{"formula": "orthorhombic ordered Mo0.75W0.25S2", "sg": "Imm2, #44", "case": "-1% biaxial strain in the (010) plane", "xc": "GFN1-xTB (tight binding)", "remark": "doubtful: it relaxed to a cell whose proportions differ from the given one's by over 8%", "volume [Å³/atom]": 17.3}
{"formula": "tetragonal SrAl2TiO6", "sg": "I-42m, #121", "xc": "rigid-ion Morse (force field)", "remark": "doubtful: it relaxed to a cell whose proportions differ from the given one's by over 8%", "volume [Å³/atom]": 10.5}
{"formula": "orthorhombic MgTiGeO5", "sg": "Amm2, #38", "case": "+3% biaxial strain in the (100) plane", "xc": "PET-OMat-S (machine-learned potential)", "volume [Å³/atom]": 11.9}
{"formula": "fluorite-type cobalt disilicide", "sg": "Fm-3m, #225", "xc": "DFT-PBEsol", "volume [Å³/atom]": 12.5, "lab value": "volume = 12.87 Å³/atom (diffraction)"}
{"formula": "rock-salt AlAs", "sg": "Fm-3m", "xc": "RPBE", "volume [Å³/atom]": 19.1, "lab value": "AlAs (F-43m): volume = 22.67 Å³/atom (diffraction)"}
{"formula": "rhombohedral ordered Ge0.375Si0.625", "sg": "R3m, #160", "xc": "DFT-PBE", "volume [Å³/atom]": 21.6}
{"formula": "Na2BiNbO6", "sg": "R-3", "case": "at 2 GPa", "xc": "DFT-r2SCAN", "volume [Å³/atom]": 12.2}
{"formula": "trigonal WMoS3Se", "sg": "P3m1, #156", "case": "-2.4% uniaxial strain along [0001]", "xc": "PET-OMat-S+D3(BJ) (machine-learned potential)", "volume [Å³/atom]": 17.7}
{"formula": "orthorhombic Ru2Rh", "sg": "Immm, #71", "xc": "SevenNet-l3i5 (machine-learned potential)", "volume [Å³/atom]": 14.0}
{"formula": "monoclinic CuAl3", "sg": "C2/m, #12", "case": "+2.4% uniaxial strain along [100]", "xc": "MACE-MPA-0 (machine-learned potential)", "volume [Å³/atom]": 15.1}
{"formula": "orthorhombic ordered Zr0.5Hf0.5Si", "sg": "Pmmm, #47", "xc": "r2SCAN+rVV10", "volume [Å³/atom]": 17.8}
{"formula": "monoclinic ordered GaAs0.25Sb0.75", "sg": "Cm, #8", "case": "at 2 GPa", "xc": "MACE-MPA-0 (machine-learned potential)", "volume [Å³/atom]": 27.2}